Calculated properties

Formula  Symmetry  Case  Theory  Remark  Result  experimental value
magnesium aluminum oxide (MgAl2O4)  #63  Mg-site P (P(Mg)), substitution level 1/10  evGW0@r2SCAN  -  calculated widest DOS gap near the Fermi level EF 4.109 eV; calculated energy gap between occupied and unoccupied states 4.109 eV  -
Pt8Sn  I4/mmm  (001) surface, 4.0 Å film  r2SCAN meta-GGA  -  workfunction 5.48 eV  -
delafossite PdCoO2  #166  -  vdW-DF2  -  DOS within ~0.4 eV of EF 0.346 states/eV per atom  -
ordered CaTa1.5Nb0.5Ru3  #107  -  r2SCAN meta-GGA  -  incompressibility 145 GPa  -
molybdenum phosphide (MoP)  #109  (110)-oriented surface, film 7.9 angstroms in thickness  DFT (PBEsol)  -  γ_surf 2.21 J/m^2  -
ordered Sn0.5Ge0.5  #115  Sn-site Si (Si(Sn)) (site 1 of 2), substitution level 1/16  vdW-DF-cx  doubtful: it includes the strain energy of another functional's geometry  ΔE_sub 0.21 eV  -
Mg2C3  Pnnm  -  HSE06 hybrid DFT  -  formation energy per atom 0.12 eV atom⁻¹  formation enthalpy 79.5 kJ/mol, or 0.165 eV/atom (298 K)
Sr3V2AsO7  #8  near pair  HSE06 hybrid DFT  doubtful  calculated widest DOS gap near the Fermi level EF 1.336 eV  -
TiV3C2P2  P3m1  -  BEEF-vdW  doubtful: the average over energy may be far from the value at the Fermi level itself, and can even change the other way  DOS within ~0.4 eV of EF 0.406 states/eV per atom  -
Ti3MoCo2Si3  #38  -  PBEsol+SOC  -  DOS within ~0.2 eV of EF 0.581 states/eV per atom  -
Ta2MoSi2C5  #156  Si-site B (B(Si)) (site 1 of 2), substitution level 1/8  r2SCAN meta-GGA  -  ΔE_sub 1.94 eV  -
LaZr2CrN4  #11  N-site P (P(N)) (next to 1 Cr), substitution level 1/16  HISS  -  DOS within ~0.4 eV of EF 0.135 states/eV per atom; spin polarization ratio near the Fermi energy -38.79 %; M_tot per cell 14.89 Bohr magnetons; maximum spin magnetic moment on a single atom 3.215 Bohr magnetons  -
Ca6Mg2N (111)  #225  film 11.8 angstroms in thickness  WC  -  workfunction 3.33 eV  -
lithium azide (LiN3)  #166  N-site O (O(N)) (1-fold site), substitution level 1/24  RS-DDH  doubtful: the cell's symmetry or starting geometry may have kept it from a lower structure  calculated widest DOS gap near the Fermi level EF 3.622 eV; calculated energy gap between occupied and unoccupied states 0.000 eV; maximum spin magnetic moment on a single atom 0.370 Bohr magnetons  -
ordered In0.5Ga0.5As0.25Sb0.75  #38  neutral As on the Sb site (As(Sb)) (site 1 of 2), 32-atom supercell  r2SCAN meta-GGA  -  mean outward relaxation of the nearest neighbours around the defect -0.133 angstrom; maximum change in position of a host atom 0.145 angstrom  -
In3AlSb4  R3m  P substituting for Sb (site 4 of 4), 1 in 16  r2SCAN meta-GGA  -  calculated widest DOS gap near the Fermi level EF 0.275 eV; calculated energy gap between occupied and unoccupied states 0.275 eV  -
Ag2CdSiS3Se (010)  #8  film 15.7 angstroms in thickness  r2SCAN+rVV10  -  calculated bandgap energy 1.68 eV  -
MgZnGa (11-20)  #187  film 10.8 angstroms in thickness  DFT (PBEsol)  -  γ_surf 0.90 J/m^2  -
D019 Mn3Ge  -  Ge-site Ir (Ir(Ge)), substitution level 1/6  PET-OMat-S (machine-learned potential)  -  ΔE_sub -0.08 eV  -
Ca2CuGa3Al4  #115  neutral Ga vacancy (V(Ga)) (5-fold site), 30-atom supercell  r2SCAN meta-GGA  -  DOS within ~0.4 eV of EF 0.307 states/eV per atom  -
Ca2NbN3  C2/c  -  DD-r2SCANH  -  calculated bandgap energy 2.33 eV  -
K2BaThS4  #10  S-site Sb (Sb(S)) (next to 2 Ba, 3 K and 1 Th), substitution level 1/16  HSE06 hybrid DFT  doubtful  calculated widest DOS gap near the Fermi level EF 1.018 eV  -
Ru5Ni (10-10)  #155  film 4.0 angstroms in thickness  r2SCAN meta-GGA  -  workfunction 4.41 eV  -
InGa2Sb3 (010)  #20  film 9.4 angstroms in thickness  DFT (PBEsol)  doubtful: the cells may differ in a second way, such as a distortion that only some of them made, so their differences needn't come from the stated change  DOS within ~0.2 eV of EF 0.385 states/eV per atom  -
MoAl5  P6322  Ge substituting for Al (site 2 of 3), 1 in 30  PET-OMat-S (machine-learned potential)  -  ΔE_sub 0.47 eV  -
AgCu2PS4  #31  Cu-site Hf (Hf(Cu)), doped with 12.5% hafnium  rev-vdW-DF2  -  calculated widest DOS gap near the Fermi level EF 0.747 eV; calculated energy gap between occupied and unoccupied states 0.000 eV  -
Ti6MoCu  #139  -  MACE-MPA-0 (machine-learned potential)  -  G_VRH 49.19 GPa; Young's modulus E in the Hill approximation 131.0 GPa; elastic constant C11 188.8 GPa; elastic constant C12 84.65 GPa; elastic constant C13 112.5 GPa; elastic constant C33 171.4 GPa  -
CuCd2InSe4 (010)  #8  film 6.3 angstroms in thickness  DFT (PBEsol)  -  calculated bandgap energy 0.54 eV  bulk CuCd2InSe4 (alloy, F-43m): band gap 1.05 eV
Mn3ReO6  P21/c  -  r2SCAN meta-GGA  not the ground state; doubtful: the run may have ended in a false, metastable or unconverged electronic or spin state  volume per atom 10.1 Å^3/atom  -
Sc2AlSi2  P4/mbm  Cd substituting for Al, 1 in 6  r2SCAN meta-GGA  -  DOS within ~0.4 eV of EF 0.333 states/eV per atom  -
CdMn2Br6  -  sheet  DFT (PBEsol)  -  calculated widest DOS gap near the Fermi level EF 1.630 eV; calculated energy gap between occupied and unoccupied states 1.630 eV  -
CdHgTe2  I-42d  -  HSE06 hybrid DFT  -  volume per atom 35.3 Å^3/atom  -